Simulation summary

tetragonal Ga2GeTe (space group I-42d, #122) by GLLB-SC → calculated bandgap 0.67 eV
tetragonal LiAgGa2Te4 (space group I-4, #82) by PET-OMAD-S (machine-learned potential) → atomic volume 29.6 A^3/atom
orthorhombic FeVO4 (iron orthovanadate) (space group F222, #22) by r2SCAN meta-GGA → formation energy per atom -2.06 eV atom⁻¹; vs experiment: FeVO4 (P-1): formation enthalpy -277.72 kcal/mol (298 K)
orthorhombic Be2PN3 (space group Cmc21, #36) by GLLB-SC → directional harmonic mean hole mass ⟨1/mh*⟩⁻¹ 1.023 mₑ
chalcopyrite silver gallium disulfide by PET-OMAD-S+D3(BJ) (machine-learned potential) → atomic volume 20.3 A^3/atom; vs experiment: volume 21.30 Å³/atom (diffraction)
tetragonal TiS2 (titanium disulphide) (space group P42/mnm, #136), at 6 GPa by HSE06 hybrid DFT → lowest q = 0 optical phonon frequency ν_opt (minus sign if imaginary) -29.91 cm⁻¹
CsCl-type VRu by PBEsol+DMFT → maximum long-time d-shell magnetic moment in the paramagnetic phase 0.451 μ_B, maximum equal-time d-shell moment 1.890 μ_B, effective mass enhancement 1.384
cubic Cu2ZnAl (space group Fm-3m, #225), on the lattice of Ir2ZnAl by r2SCAN meta-GGA → DOS within ~0.2 eV of EF 0.174 states/eV per atom, Fermi velocity averaged over the Fermi surface 14.39 10⁵ m/s, direction-averaged ωp 8.379 eV, direction-averaged ρλ 9.970 10⁻¹⁶ Ω m²
tetragonal In3N2As (space group I-4m2, #119) by DFT (PBEsol) → calculated bandgap 0.00 eV
BaIrO2 (space group Cmcm) by r2SCAN+D3(BJ) → DOS within ~0.2 eV of EF 0.403 states/eV per atom
ZrRh2Cu (space group Fm-3m) by SevenNet-l3i5 (machine-learned potential) → lowest q = 0 optical phonon frequency ν_opt (minus sign if imaginary) 132.0 cm⁻¹
orthorhombic WRuCoNi (space group Pmmm, #47), +1% biaxial strain in the (001) plane by PET-OMat-S (machine-learned potential) → atomic volume 12.8 A^3/atom
orthorhombic Ag4Zn2InGa (space group Cmmm, #65) by BEEF-vdW → atomic volume 18.5 A^3/atom
orthorhombic Sc2Ru2Al (space group Immm, #71), +1.6% biaxial strain in the (001) plane by r2SCAN meta-GGA → lowest q = 0 optical phonon frequency ν_opt (minus sign if imaginary) 107.7 cm⁻¹
delafossite copper indium oxide (space group R-3m, #166) by LDA+U → lowest q = 0 optical phonon frequency ν_opt (minus sign if imaginary) 125.6 cm⁻¹
tetragonal Cs2PdH4 (space group P42/mnm, #136), +3.6% uniaxial strain along [001] by optPBE-vdW → calculated bandgap 2.76 eV
tetragonal GdCuOSe (space group P4/nmm, #129), +0.75% uniaxial strain along [100] by AM05+U → net magnetization 1.75 μ_B/atom
K2NaCuF6 (space group Fm-3m) by SevenNet-0 (machine-learned potential) → atomic volume 14.7 A^3/atom
BaPtCu (space group P-6m2), on the lattice of BaPtZn by HSE06 hybrid DFT → DOS within ~0.2 eV of EF 0.292 states/eV per atom, Fermi velocity averaged over the Fermi surface 8.174 10⁵ m/s
rhombohedral InAl4N4As (space group R3m, #160) by HSE06 hybrid DFT → calculated bandgap 0.00 eV
high-temperature hexagonal barium aluminum oxide, +0.75% uniaxial strain along [1-100] by HSE06 hybrid DFT (remark: without LO-TO splitting) → ω_max(Γ) 976 cm⁻¹
hexagonal BaAgCu (space group P-6m2, #187) by DFT (PBEsol) → formation energy per atom -0.09 eV atom⁻¹
tetragonal AgLiHgSiTe4 (space group I-4, #82) by r2SCAN meta-GGA → lowest q = 0 optical phonon frequency ν_opt (minus sign if imaginary) 26.21 cm⁻¹
trigonal LiAgAt2 (space group P3m1, #156) by HSE06 hybrid DFT → lattice parameter along the a axis 4.767 Å, cell length c 7.700 Å, mass density 5.860 g/cm^3, average distance from each atom to its closest neighbor 2.895 Å, mean interatomic distance between silver and its 4 nearest neighbouring atoms 2.941 Å
trigonal IrTeBr (space group P3m1, #156) by PET-MAD-S 1.6+D3(BJ) (machine-learned potential) → bulk elastic modulus 40 GPa
rhombohedral V3GaO6 (space group R3, #146) by DFT (PBEsol) → DOS within ~0.2 eV of EF 0.714 states/eV per atom, spin polarisation near the Fermi level 98.03 %, isotropic shear modulus μ (Hill approximation) 53.13 GPa, Young's modulus (Voigt–Reuss–Hill average) 148.1 GPa, elastic tensor component C11 293.2 GPa, elastic tensor component C12 221.3 GPa
cubic ZnRh2In (space group Fm-3m, #225) by r2SCAN meta-GGA → lowest q = 0 optical phonon frequency ν_opt (minus sign if imaginary) 171.5 cm⁻¹
tetragonal BaInGa3 (space group I-4m2, #119) by DFT (PBEsol) → atomic volume 23.5 A^3/atom
tetragonal K2PF5 (space group I4mm, #107) by DFT (PBEsol) → atomic volume 16.5 A^3/atom
orthorhombic ScPt2Cd (space group Fmmm, #69) by DFT (PBEsol) (remark: doubtful: it relaxed to a cell whose proportions differ from the given one's by over 8%) → DOS within ~0.4 eV of EF 0.340 states/eV per atom, Γ-point frequency of the computational cell's topmost phonon branch 275.1 cm⁻¹
orthorhombic YNi4Si (space group Cmmm, #65) by DFT-LDA → DOS within ~0.2 eV of EF 0.584 states/eV per atom
orthorhombic LiO2 (lithium superoxide) (space group Immm, #71) by DFT-LDA → DOS within ~0.2 eV of EF 0.377 states/eV per atom